Calculated properties

Crystal; Symmetry; Case; experiment; Theory; Result
K2AgF6; C2/m; compare: mixture; -; RPBE; "volume calculated with the RPBE functional 21.43 A^3/atom; RPBE formation energy -1.771 eV/atom; maximum local magnetic moment (RPBE) 0.33 μ_B"
BaMg2Sb2; I4/mmm, No. 139; compare: structure; BaMg2Sb2 (P-3m1): volume = 31.92 Å³/atom (diffraction); RPBE; "volume calculated with the RPBE functional 32.33 A^3/atom; RPBE formation energy -0.749 eV/atom"
trirutile MgTa2O6; -; compare: structure; volume = 11.38 Å³/atom (diffraction); RPBE; "volume calculated with the RPBE functional 11.98 A^3/atom; RPBE formation energy -2.697 eV/atom"
Li2BeO2; Iba2; compare: structure; -; RPBE; "volume calculated with the RPBE functional 8.19 A^3/atom; RPBE formation energy -2.047 eV/atom"
LiLu5Ti2O12; P2_1/c, No. 14; compare: mixture; -; RPBE; "volume calculated with the RPBE functional 12.11 A^3/atom; RPBE formation energy -3.063 eV/atom"
KAu3Se2; P-3m1, No. 164; compare: mixture; -; RPBE; "volume calculated with the RPBE functional 35.86 A^3/atom; RPBE formation energy -0.489 eV/atom"
Zn2Si2BN5; P2_1, No. 4; compare: mixture; -; RPBE; "volume calculated with the RPBE functional 9.66 A^3/atom; RPBE formation energy -0.555 eV/atom"
PtBe5; F-43m, No. 216; compare: elements; -; RPBE; "volume calculated with the RPBE functional 9.08 A^3/atom; RPBE formation energy -0.452 eV/atom"